Simulation summary

At the PBE level, Bi2O2Se (I4/mmm) shows a length of lattice vector a of 3.927 angstrom, a cell parameter along the c axis of 12.40 angstrom, a crystal density of 9.186 g/cm³ and a ⟨dNN⟩ of 2.538 angstrom. Experiment gives it a = 3.88, c = 12.16 Å (tetragonal layered). According to PBEsol, MgCdIn4O8 (F-43m) (uniaxial strain ε = -1% along [110]) has an electron effective mass of 0.20 m_0. At the HSEsol level, MgSnP2 (I-42d) shows a calculated lowest direct band-gap energy E_dir of 2.045 eV. According to PBE, Ag10Cu2Sn3Sb (Pm) has a heat of formation of 0.0 eV per atom.